| Compound | Symmetry | System | Functional | Result | experiment |
|---|---|---|---|---|---|
| CsNaHfF6 | R3 | - | HSE06 | magnetic moment 0.0 Bohr magnetons per atom | - |
| Rb2NaScF6 | Fm-3m | - | r2SCAN | volume 16 Å³ per atom | - |
| YbIrSb | Pnma | - | r2SCAN | density 12.82 g/cm³; formation energy with respect to competing phases -19 meV/atom; cohesive energy per atom 4.77 eV atom⁻¹; N(EF) 1.47 per eV per atom | - |
| Co2N | Fd-3m | - | r2SCAN | E_form 0.3 eV atom⁻¹ | - |
| As | Pm-3m | - | r²SCAN+rVV10 | density 6.35 g/cm³; formation energy with respect to competing phases 128 meV/atom; cohesive energy per atom 2.93 eV atom⁻¹; N(EF) 0.39 per eV per atom | As (R-3m): cohesive energy 302.5 kJ/mol; As (grey, trigonal, R-3m): density 5.73 g/cm³ (298 K) |
| ScCdIn2 | P4/mmm | - | r2SCAN | volume 22 Å³ per atom | - |
| LaLu2Pt2 | Pnma | - | PBEsol | E_form -1.0 eV atom⁻¹ | - |
| LuZnPSe | P63mc | - | HSE06 | computed band gap Eg 1.5 eV | - |
| vaterite LuBO3 | C2/c | - | r2SCAN | volume 10 Å³ per atom | LuBO3 (R-3c): volume 11.31 Å³/atom (diffraction) |
| Cs5Au7As4 | P-3m1 | - | HSE06 | computed band gap Eg 1.7 eV | - |
| Mn4CoGa | Pmn21 | - | r2SCAN | maximum on-site magnetic moment 3.62 μB; volume magnetization μ0M 0.00 T; Fermi-level spin polarization magnitude 0.0 %; energy change from FM to the most stable non-FM ordering -169 meV per magnetic atom | - |
| Sr2ZnO2I2 | P-3m1 | - | r²SCAN+rVV10 | volume 29 Å³ per atom | - |
| Li2YScO4 | P21/m | - | r2SCAN | density 3.89 g/cm³; formation energy with respect to competing phases 38 meV/atom; cohesive energy per atom 6.01 eV atom⁻¹ | - |
| K2PtP2 | Cmcm | - | r2SCAN | bulk modulus K 25 GPa | - |
| Li2CuFeO4 | P21/m | - | r²SCAN+U | volume 9 Å³ per atom | - |
| CuZrF6 | P-1 | - | r²SCAN+rVV10 | volume 13 Å³ per atom | - |
| LiMnTe2 | I-42d | - | r2SCAN | volume 30 Å³ per atom | - |
| ThNiSn | F-43m | compare: elements | LDA | band gap calculated within the local density approximation 0.16 eV | - |
| Li2SiO3 | C2221 | - | DD-r²SCANH | computed band gap Eg 9.8 eV | - |
| RbZnSb | C2/m | - | r²SCAN+rVV10 | E_form -0.4 eV atom⁻¹ | - |
| BaBi2Ta2O9 | I4/mmm | - | r2SCAN | volume 14 Å³ per atom | volume 14.09 Å³/atom (diffraction) |
| InAlSi2O6 | P21 | - | r2SCAN | computed band gap Eg 1.2 eV | - |
| BaPt | Fm-3m | - | PBE | magnetic moment 0.0 Bohr magnetons per atom | - |
| UPtAs | P63/mmc | - | r2SCAN | negative of the reaction energy with ice 1.89 eV per molecule | - |
| La2IrAu | P21/m | interstitial H atom | r2SCAN | H binding energy (one added atom) 0.34 eV; partial atomic volume of a single added H atom 4.9 Å3; ΔM_tot of the cell on adding one H atom 0.00 μB | - |
| Lu2ZnPtO6 | P21/c | - | r2SCAN | density 10.42 g/cm³; formation energy with respect to competing phases 66 meV/atom; cohesive energy per atom 5.74 eV atom⁻¹ | - |
| HfTa2Ir3Ge3 | Imm2 | - | PBE | computed band gap Eg 0.0 eV | - |
| SiAs2O5 | P-421m | - | PBE | volume 22 Å³ per atom | - |
| Ni4CoO5 | I4/m | - | r²SCAN+U | computed min. direct gap 3.33 eV | - |
| SrBeGe2S6 | I4/mcm | - | r2SCAN | E_form -1.0 eV atom⁻¹ | - |
| Ag4SiO4 | P42/n | - | PBE | E_form -1.0 eV atom⁻¹ | - |
| Bi2Se3 | R-3c | no spin | r²SCAN+rVV10 | density 7.03 g/cm³; cohesive energy per atom 3.00 eV atom⁻¹ | Bi2Se3 (R-3m): cohesive energy 2.62 eV per atom (heats of formation); Bi2Se3 (hexagonal, R-3m): density 7.5 g/cm³ (298 K) |